First-principles data

| compound | symmetry | system | theory | remark | result | measured |
|---|---|---|---|---|---|---|
| cubic CsSrH3 | Pm-3m, #221 | +1% axial strain in the [001] direction | GW (G0W0 from PBE) | - | calculated electronic band gap 4.9 eV | - |
| cubic Sr2FeMoO6 | Fm-3m, #225 | - | r²SCAN+rVV10 | - | net spin moment 0.4 μ_B/atom | Sr2FeMoO6 (double perovskite, I4/m): saturation moment per atom = 0.35 μB (bulk, reduced by Fe/Mo anti-site disorder) |
| monoclinic CsIBr6 | C2/m, #12 | - | PBEsol | without LO-TO splitting | highest phonon wavenumber at q = 0 (without LO–TO splitting) 236 cm-1 | - |
| PX-phase PbTiO3 | - | - | AK13 | - | electron band mass 1.19 m₀ | - |
| orthorhombic Ge2H6O2S | Cmcm, #63 | - | HSE06+D3 | - | crystallographic density Dx 2.268 g/cm^3; average nearest-neighbor distance 1.499 Å; b lattice parameter 9.503 Å; unit-cell parameter c 8.513 Å; average of the 3 shortest interatomic distances from the Ge site 1.517 Å | - |
| monoclinic TeS3O8 | C2, #5 | - | PBEsol | - | crystallographic density Dx 2.903 g/cm^3; average nearest-neighbor distance 1.558 Å; unit-cell parameter a 7.462 Å; b lattice parameter 5.545 Å; unit-cell parameter c 9.807 Å; ∠(a, c) of the conventional cell 97.26 degrees | - |
| tetragonal Sc5GaAs6 | P4/mmm, #123 | - | r²SCAN | - | average DOS within approximately ±0.4 eV of the Fermi level 0.207 states/eV per atom | - |
| hexagonal Sn | P63/mmc, #194 | - | optB88-vdW | - | calculated electronic band gap 0.0 eV | Sn (α, Fd-3m): band gap = 0.0 eV (300 K) |
| trigonal Fe5Ge | P-3m1, #164 | - | LDA | - | calculated electronic band gap 0.0 eV | - |
| monoclinic Al3BN2Sb2 | Pm, #6 | lattice fixed to that of Ga3BN2Sb2 | BEEF-vdW | - | average DOS within approximately ±0.2 eV of the Fermi level 0.242 states/eV per atom | - |
| hexagonal Hf3Zr3CoBi2 | P-62m, #189 | biaxially strained by -1% in the (0001) plane | MGGAC | - | calculated electronic band gap 0.0 eV | - |
| tetragonal UWN4 | P4/mmm, #123 | - | SevenNet-l3i5 (machine-learned potential) | without LO-TO splitting | highest phonon wavenumber at q = 0 (without LO–TO splitting) 642 cm-1 | - |
| crystalline borazine (BNH2) | - | - | r²SCAN+D3(BJ) | without LO-TO splitting | highest phonon wavenumber at q = 0 (without LO–TO splitting) 3601 cm-1 | highest zone-centre phonon = 3442 cm⁻¹ (105 K, ATR infrared spectroscopy) |
| orthorhombic MgLaYO4 | Aem2, #39 | - | r²SCAN | - | cell volume per atom 13 Å³ per atom | - |
| rutile VO2 | P42/mnm | +2.4% uniaxial strain along [110], other dimensions held | HSE06 | - | maximum local spin moment 1.031 Bohr magnetons | - |
| monoclinic Cr2Nb2C3 | C2/m, #12 | - | MACE-MPA-0 (machine-learned potential) | - | bulk modulus B0 255 GPa | - |